First-principles data

* Ca₈H in Fm3̄m, No. 225, treated as non-magnetic: DFT (r2SCAN) atomic volume 37.0 Å³ per atom
* Zn₇OsSm₁₆Sb₃₂ in I4̄2m, No. 121: r2SCAN+rVV10 atomic volume 26.6 Å³ per atom
* SnMgAsP in Cc, No. 9: hybrid DFT (HSE06) calculated bandgap 1.64 eV
* TiO₂(H): hybrid DFT (HSE06) total magnetic moment per atom 0.00 μB per atom
* Li₂C₂H₂N₁₀·3H₂O in P1̄, No. 2: r2SCAN+D4 E_f -0.45 eV/atom
* SnTe in R3m, elements: metals: DFT (r2SCAN) formation energy E_f of the most favorable swap defect between two different elements 1.65 eV
* Pt₅MgAs (001) surface in P4/mmm, No. 123: DFT (r2SCAN) electron work function 5.20 eV
* Ru₂Mg₃Pr₄ (100) surface in P2/m, No. 10: DFT (r2SCAN) ΔE_H* (r2SCAN) -0.51 eV, r²SCAN adsorption energy of CH₃ 0.24 eV, E_ads(H) − E_ads(CH₃) (r²SCAN) -0.75 eV
* ZnAuK₂ (0001) surface in R3m, No. 160: RPBE adsorption energy of atomic hydrogen at the GGA-RPBE level 0.147 eV, ΔE_CO* (RPBE) -0.17 eV, RPBE adsorption energy difference ΔE_H − ΔE_CO 0.31 eV
* HgAg₂BaF₆ (021) surface in Cmmm, No. 65: DFT (r2SCAN) E_vac − E_VBM 5.46 eV
* InLu₃ (202̄1) surface in P6₃/mmc, No. 194: DFT (r2SCAN) electron work function 3.48 eV
* Pt₅Fe in Cmmm, No. 65: DFT (r2SCAN) largest atom-resolved magnetic moment 3.56 μB, saturation magnetisation μ_0M_s 0.68 T, absolute value of the spin polarization at EF 13 %, lowest energy among non-FM spin configurations, referenced to FM 22 meV per magnetic atom
* Bi2GeO5 in Cmc21: r2SCAN+D4 atomic volume 14.4 Å³ per atom [measured: volume = 14.46 Å³/atom (diffraction)]
* WSr₃O₆ in R3̄, No. 148: r2SCAN+rVV10, without spin-orbit coupling, averaged at 300 K, over all directions direction-averaged hole mass 5.67 m0
* Mn₂Si (112̄4) surface in P6₃/mmc, No. 194: DFT (r2SCAN) (remark: perhaps lowered by a distortion) surface formation energy 1.65 J/m2
* Sr7Mg16NiO24 in P1: PBE0 E_f -2.64 eV/atom